DFT results

Formula	Symmetry	System	Method	Remark	Highest phonon wavenumber at q = 0 (without LO–TO splitting) [1/cm]	measured
trigonal LiAlS$_{2}$	P3m1	-	PET-OMat-S+D3(BJ) (machine-learned potential)	without LO-TO splitting	485	-
NiAs-type NbS	-	(10$\bar{1}$0) in-plane biaxial strain of +3%, no out-of-plane cell relaxation	HSE	without LO-TO splitting	347	-
rhombohedral ordered Mg$_{0.25}$Cd$_{0.75}$S	R3m	-4.5% equibiaxial strain in (10$\bar{1}$0)	HISS	without LO-TO splitting	396	-
monoclinic Cd$_{2}$HfO$_{4}$	C2/m	+2.25% equibiaxial strain in (001)	PET-MAD-S 1.6 (machine-learned potential)	without LO-TO splitting	683	-
trigonal HfTi$_{2}$C$_{2}$N	P3m1	-	PET-OMat-S (machine-learned potential)	without LO-TO splitting	654	-
vulcanite CuTe	Pmmn	+4.5% equibiaxial strain in (001)	HSE06+D3(BJ)	without LO-TO splitting	187	-
orthorhombic Sn$_{2}$GePb$_{5}$	Cmm2	-	HSE	without LO-TO splitting	189	-
tetragonal HfTa$_{3}$Ga$_{4}$Sb$_{4}$	I4mm	-	r²SCAN	without LO-TO splitting	230	-
rhombohedral As$_{2}$Te$_{3}$	-	-	rVV10	without LO-TO splitting	183	highest zone-centre phonon = 198.3 cm⁻¹ (powder, 295 K, Raman scattering)
orthorhombic Fe$_{2}$InB$_{2}$	Cmmm	-	GGA-PBEsol	not the ground state; without LO-TO splitting	906	-
trigonal CaLaNi$_{2}$As$_{2}$	P$\bar{3}$m1	-	r²SCAN	without LO-TO splitting	251	-
triclinic ordered InAl$_{0.5}$Ga$_{0.5}$BSb$_{3}$	P1	-	r²SCAN	without LO-TO splitting	542	-
hexagonal Ir$_{2}$Si	P$\bar{6}$2m	in the unit cell of Pt$_{2}$Si	PET-OMat-S (machine-learned potential)	without LO-TO splitting	361	-
orthorhombic In$_{3}$Ga$_{2}$AlN$_{6}$	Pmm2	-	PET-OMat-S (machine-learned potential)	without LO-TO splitting	660	-
monoclinic Cs$_{2}$KInBr$_{4}$	P2/m	under 3 GPa	GGA-PBEsol	without LO-TO splitting	151	-
tetragonal ordered Ca$_{4}$Sn$_{0.5}$Ge$_{0.5}$P	I4/mmm	under 1 GPa	PET-OMat-S (machine-learned potential)	without LO-TO splitting	226	-
orthorhombic Rb$_{2}$LiBi	Cmcm	-	vdW-DF-C09	without LO-TO splitting	431	-
monoclinic PdSiS$_{3}$	C2/m	uniaxial [010] strain of -0.75%	rVV10	without LO-TO splitting	539	-
monoclinic ordered HfS$_{1.5}$Se$_{0.5}$	Pm	(100) in-plane biaxial strain of -2.25%, no out-of-plane cell relaxation	r2SCAN+D3(BJ)	without LO-TO splitting	338	-
tetragonal GaAl$_{2}$N$_{3}$	P4/nmm	-1.2% equibiaxial strain in (110)	r²SCAN	without LO-TO splitting	854	-
tetragonal VZrCrRu	P4mm	-	MACE-MPA-0 (machine-learned potential)	without LO-TO splitting	215	-
orthorhombic Li$_{2}$MgBr$_{4}$	Cmmm	+1.5% shear, axes [100] and [001]	rVV10	without LO-TO splitting	336	-
rhombohedral ordered Cd$_{0.4}$Zn$_{0.6}$S$_{0.2}$Se$_{0.8}$	R3m	-	GGA-PBEsol	without LO-TO splitting	315	-
Mg2STe	P3m1	-2% uniaxial strain along [0001]	HSE	without LO-TO splitting	374	-